Calculated properties

[HSE06] Zn2GaPN4 (space group I-4, no. 82), (001) in-plane biaxial strain of +3%: calculated minimum direct band gap = 4.202 eV, strain energy = 14.29 meV/atom, ⟨σ∥⟩ (tension positive) = 6.948 GPa
[BLYP] AgInSe2O8 (space group C2/m, no. 12): calculated minimum direct band gap = 1.330 eV
[HSE06] Al5C3N (space group P6_3mc, no. 186), (0001) in-plane biaxial strain of -2%: calculated minimum direct band gap = 2.576 eV
[HSE06] antiferrodistortive SrTiO3, -1% uniaxial deformation along [100]: calculated minimum direct band gap = 3.381 eV [measured: unstrained SrTiO3 (perovskite, I4/mcm): band gap = 3.26 eV (single crystal, 3 K, optical absorption)]
[TPSSh] RbKCa2P2 (space group P4mm, no. 99): calculated minimum direct band gap = 2.502 eV
[HISS] Hg2Cd2S3Se (space group P3m1): calculated minimum direct band gap = 1.300 eV
[PBEsol] Tl2ZnGeS4 (space group I-42m, no. 121), using the Tl2CdGeS4 cell parameters: calculated minimum direct band gap = 0.701 eV
[BLYP] InTaO4 (space group Cmmm, no. 65): calculated minimum direct band gap = 2.170 eV